Computed values

When AgLiIn$_{2}$Se$_{4}$ (silver lithium indium selenide) in I$\bar{4}$ is calculated with DFT-PBEsol, the energy of formation is -0.61 eV per atom.

We ran DFT-PBEsol on Na$_{3}$GaI$_{4}$ (sodium gallium iodide) in I4/mmm and found that its bulk modulus is 18 GPa.

We ran DFT-PBEsol on MgAs$_{4}$O$_{8}$ in P$\bar{1}$ and found that its mean electron mass is 1.09 electron masses.

When NbSi$_{2}$C$_{3}$ in I$\bar{4}$m2 is calculated with DFT-PBEsol, the lowest optical phonon at the zone centre (negative if imaginary) is 160.1 cm⁻¹, the resistivity from phonons at 300 K (in the basal plane) is 73.89 μΩ cm, the resistivity from phonons at 300 K (along c) is 210.3 μΩ cm, the electron-phonon coupling constant λ is 1.006 and the electrons' mean free path at 300 K is 1.981 nm.

We ran DFT-r2SCAN on tetragonal Fe6AlGaSi4 in I4/mmm, tetragonal (+3% strain along the [001] axis, no transverse cell relaxation) and found that its mean distance to the nearest neighbour is 2.382 Å, its shortest distance from Ga to its first shell of neighbours is 2.508 Å and its longest distance from Ga to its first shell of neighbours is 2.894 Å.

When VNb$_{2}$CN$_{2}$ in I4/mmm is calculated with DFT-r2SCAN, the density is 7.360 g/cm³, the mean distance to the nearest neighbour is 2.097 Å, the lattice constant a is 3.061 Å, the lattice constant c is 13.33 Å and the mean distance from the V site to its 6 nearest neighbours is 2.183 Å.

When Pb2CdSeSTe in Cm is calculated with GAM (remark: doubtful: it relaxed to a cell whose proportions differ from the given one's by over 8%), the volume is 32.7 Å³ per atom.

We ran WC on HfTiGa2Sb2 in Imma (remark: doubtful: it includes the strain energy of another functional's geometry) and found that its energy of mixing from TiGaSb and HfGaSb in the P4/nmm structure is 14.64 meV/atom.

When Sr$_{8}$BaLaZn$_{2}$ intermetallic in I4/mmm is calculated with vdW-DF2, the density of states within about 0.4 eV of the Fermi level is 1.482 states/eV per atom.

When Na$_{2}$YBiO$_{4}$ (sodium yttrium bismuth oxide) in P2/m is calculated with DFT-r2SCAN, the volume is 14.4 Å³ per atom.

We ran WC on ZrIr$_{2}$Ga intermetallic in I4/mmm (with the lattice vectors of TiIr$_{2}$Ga) and found that its density of states within about 0.2 eV of the Fermi level is 0.221 states/eV per atom and its mean Fermi velocity is 8.628 10⁵ m/s.

In experiments on Mn3Pt (Pm-3m), the ordered moment is 3 μB (cubic, for Mn, 77 K). We ran DFT-PBEsol on L12 Mn$_{3}$Pt and found that its density of states within about 0.2 eV of the Fermi level is 1.199 states/eV per atom, its mean Fermi velocity is 3.497 10⁵ m/s, its spin polarisation near the Fermi level is 15.72 % and its largest spin moment on one atom is 0.570 μB.

When BaSrY$_{2}$Se$_{6}$ (barium strontium yttrium selenide) in Cm is calculated with HSE12+SOC, the calculated smallest direct gap is 3.277 eV.

In experiments on NbB2 (P6/mmm), the band gap is 0 eV (a metal, no gap). We ran MS-B86bl on hexagonal niobium diboride and found that its calculated band gap is 0.00 eV.

When Y$_{2}$O$_{2}$ClBr in P4mm is calculated with DFT-PBEsol, the calculated smallest direct gap is 4.543 eV.

We ran PET-OMat-S (machine-learned potential) on ordered AlAs$_{0.25}$Sb$_{0.75}$ in P3m1 and found that its bulk modulus is 51 GPa.